According to r2SCAN+rVV10, Pb2O3 [P21/c] has a total magnetic moment per atom of 0.0 μ_B/atom.
According to r2SCAN+U, FeScO3 [P63/mmc] has a mass density of 4.38 g/cm3.
At the r2SCAN+rVV10 level, Bi2CrS4 [C2/m, no. 12] shows a volume of 23 A^3/atom.
At the r²SCAN level, LaSn3Si3 [P3, no. 143] shows a total magnetic moment per atom of 0.0 μ_B/atom.
At the r²SCAN level, double perovskite Ba2MgTeO6 shows a mass density of 6.44 g/cm3, a ΔE vs. competing phases of -77 meV atom⁻¹ and an E_coh of 5.03 eV/atom.
At the r²SCAN level, Ta6GeBi [Pmma, no. 51] shows a volume of 20 A^3/atom.
At the r2SCAN+rVV10 level, YHfSnN3 [P21/m, no. 11] shows an E_f of -1.4 eV/atom.
In experiments on BaS3 (P-421m), the band gap is 2.51 eV (nanostructure, diffuse reflectance). According to HSEsol, BaS3 [P4bm, no. 100] has a calculated E_g of 2.3 eV.
At the r²SCAN level, Mn3CoGe4 [R3, no. 146] shows an E_f of 0.0 eV/atom.
According to r²SCAN, AgRuTaO5 [P3, no. 143] has a calculated E_g of 0.1 eV.
At the r²SCAN level, MgMnN2 [I-42d, no. 122] shows a largest atomic magnetic moment of 2.36 Bohr magnetons, a magnetization of 0.00 T, a magnitude of the spin polarization at the Fermi level of 0.00 % and an energy gain of the FM state over the most stable alternative spin configuration of -11 meV per magnetic atom.
According to r²SCAN, ScCoAsTe [P3m1, no. 156] has a largest atomic magnetic moment of 1.95 Bohr magnetons, a magnetization of 0.00 T, a magnitude of the spin polarization at the Fermi level of 0.00 % and an energy gain of the FM state over the most stable alternative spin configuration of -40 meV per magnetic atom.
At the HSE06 level, LaCr7V6O18 [R3, no. 146] shows a calculated E_g of 2.0 eV.
At the r²SCAN level, Zr2V3Bi [P63/mmc, no. 194] shows an E_f of -0.1 eV/atom.
At the r²SCAN level, AuInSe2 [P42/m, no. 84] shows a volume of 32 A^3/atom.
At the r2SCAN+rVV10 level, YCuAlP [Pmmn, no. 59] shows an E_f of -1.0 eV/atom.
At the r2SCAN+U+rVV10 level, Mn2(SO4)3 [P-1] shows a G of 30 GPa and a Young's modulus of 76 GPa.
According to vdW-DF-cx, PtGeS3 [Pnma] has a volume of 19 A^3/atom.
According to diffusion Monte Carlo on cohesion (with LDA's fixed nodes), Zr(HPO4)F2 [P2] has a DMC cohesive energy of 5.62 eV/atom.
According to r²SCAN, IrZn4C3 [P-3m1, no. 164] has a volume of 13 A^3/atom.
At the r2SCAN+U level, NaCuMnGeO4 [P2/c] shows an E_f of -1.7 eV/atom.
According to r²SCAN, Ca3RuO5 [P21] has an E_f of -2.5 eV/atom.
According to r²SCAN, Mn2IrPt [Cmmm, no. 65] has a G of 107 GPa and a Young's modulus of 270 GPa.
At the r²SCAN level, AuGaSiF6 [P1, no. 1] shows a mass density of 4.79 g/cm3, a ΔE vs. competing phases of 49 meV atom⁻¹, an E_coh of 4.51 eV/atom and an electronic DOS g(E_F) of 0.05 per eV per atom.
According to r²SCAN, FeCoAu2 [P4mm, no. 99] has an E_f of -0.1 eV/atom.
According to r²SCAN, La4O5 [I4/m, no. 87] has a total magnetic moment per atom of 0.0 μ_B/atom.
At the a learned potential, quasi-harmonic to first order, on a structure that the potential relaxed and DFT didn't level, BeSiN2 [Pmc21] shows an average linear thermal expansion coefficient at 300 K (machine-learning potential) of 3.0 ppm/°C, a mean α_L (ML potential, 300–1000 K) of 5.4 ppm/°C, a Grüneisen γ (300 K, ML potential) of 0.86, a thermal pressure coefficient at 300 K from a machine-learning potential of 2.15 MPa/K, a MLIP-predicted coefficient of thermal expansion α_a at 300 K of 2.6 ppm/°C and a linear thermal expansion coefficient along the b axis at 300 K from a machine-learned potential of 3.5 ppm/°C.
According to r²SCAN, Zr7B8N3 [R3m, no. 160] has an incompressibility of 249 GPa.
At the r²SCAN level, MgCdSi [P1, no. 1] shows a volume of 21 A^3/atom.
At the r2SCAN+rVV10 level, Cr2SiOSe4 [C2/m, no. 12] (remark: the magnetic order is undecided) shows a total magnetic moment per atom of 0.8 μ_B/atom.
At the r²SCAN level, Ti4MoNi3 [Cmmm] (remark: the magnetic order is undecided) shows a total magnetic moment per atom of 0.0 μ_B/atom.
According to r²SCAN, the (0001) surface of CaBi2O6 [P-31m] has a γ_surf of 0.7 J m⁻².